Computed values

* Mn3Co4Ge in P4/mmm: PBEsol volume 11 Å³/atom
* Hf3Ta3Si4 in Amm2, under uniaxial strain of -2% in the [100] direction: r2SCAN longest distance from Ta to its first shell of neighbours 2.711 Å, mean transverse strain 0.568 %
* Cu2HgSnTe4 in C2: M06-2X calculated band gap 2.8 eV
* stillwellite-type PbBPO5: PET-MAD-S 1.6 (machine-learned potential) volume 12 Å³/atom; vs experimental value: volume = 11.55 Å³/atom (diffraction)
* Zr2NbRh2 in Immm: PET-OMat-S (machine-learned potential) formation energy -0.5 eV/atom
* ZnTa4In5 in P4/mmm: rev-vdW-DF2 density of states within about 0.2 eV of the Fermi level 0.566 states/eV per atom
* A15 V3Co: PBEsol density of states within about 0.2 eV of the Fermi level 0.769 states/eV per atom
* C10H10Br4 in P21/c, at 6 GPa: MACE-MPA-0+D3(BJ) (machine-learned potential) volume 11 Å³/atom; vs experimental value: C10H10Br4 (P21/c) at ambient pressure: volume = 12.87 Å³/atom (298 K, diffraction)
* Ba2CuO3 in Immm, +3.6% biaxial strain in the (001) plane, other dimensions held: PBEsol density of states within about 0.2 eV of the Fermi level 0.122 states/eV per atom, energy relative to the unstrained cell 23.26 meV/atom, mean in-plane stress, positive in tension 5.955 GPa
* Hf4MgGaN2 in P-6m2: mBEEF volume 16 Å³/atom
* CsMg3ZnNAs2 in Pmm2: PET-OMat-S (machine-learned potential) formation energy -0.4 eV/atom
* Co6PdPt3Ni4 in P1: PBEsol formation energy 0.0 eV/atom
* HgAsP in C2: PBEsol formation energy 0.1 eV/atom
* Ti3Ta2AlC2 in P3m1: PBEsol volume 14 Å³/atom
* PbGe2Br6 in C2/m: rev-vdW-DF2 formation energy -0.9 eV/atom
* Ta4CuAgGa2 in Pm: PET-OMat-S (machine-learned potential) bulk modulus 130 GPa
* CdGe2ZnO4 in Imm2: r²SCAN+rVV10 calculated smallest direct gap 1.704 eV
* Lu2GeSe in R-3m: PBEsol (remark: without LO-TO splitting) highest zone-center phonon frequency 204 cm-1
* Sn2TeSe6 in P-31m, on the lattice of Sn2TeS6: r²SCAN+D3(BJ) elastic constant C33 73.54 GPa, elastic constant C44 19.78 GPa, Poisson's ratio (Hill average) 0.316
* Y2V2O7 in Fd-3m: r2SCAN density of states within about 0.4 eV of the Fermi level 0.466 states/eV per atom, spin polarisation near the Fermi level 100 %, largest spin moment on one atom 1.059 μB
* InZnVF6 in P312, spins alternating (0001) planes: r2SCAN net magnetic moment 0.0 μB/atom
* C3H5AuClN in P21/m: rVV10 (remark: without LO-TO splitting) highest zone-center phonon frequency 3048 cm-1
* C18H4F4N4O4 in P-1: r²SCAN+D4 hole mass (harmonic mean over directions) 5.688 m_e
* MgZnO2 in C2/m: PBEsol lowest optical phonon at the zone centre (negative if imaginary) 121.7 cm⁻¹, mean electronic relative permittivity 4.120, long-wavelength refractive index (mean over directions) 2.030
* AuCl3 in P21/c, (001)-plane biaxial strain: +2%: r²SCAN+D3(BJ) mean electron effective mass 2.07 m_e
* Cs2HfCl4Br2 in C2/m: LDA (remark: doubtful: it includes the strain energy of another functional's geometry) formation energy -2.1 eV/atom
* EuNiSn3 in I4mm: PET-OMat-S (machine-learned potential) shear modulus (Hill average) 18.09 GPa, Young's modulus (Hill average) 49.42 GPa, elastic constant C11 93.71 GPa, elastic constant C12 47.80 GPa, elastic constant C13 42.80 GPa, elastic constant C33 98.02 GPa
* AuCu2Sn4 in C2/m: HISS density of states within about 0.2 eV of the Fermi level 0.309 states/eV per atom
* MgBeSi2P4 in I-4: HSE06 mean electron effective mass 0.36 m_e
* CdSrCrSnO6 in F-43m: MACE-MPA-0 (machine-learned potential) volume 13 Å³/atom
* rock-salt TaC in Fm-3m, +1.6% biaxial strain in the (001) plane: WC density of states within about 0.2 eV of the Fermi level 0.322 states/eV per atom, mean Fermi velocity 9.383 10⁵ m/s
* Li2BrI in P4/mmm: PBEsol mean electronic relative permittivity 3.941, long-wavelength refractive index (mean over directions) 1.985, birefringence (extraordinary less ordinary index) -0.016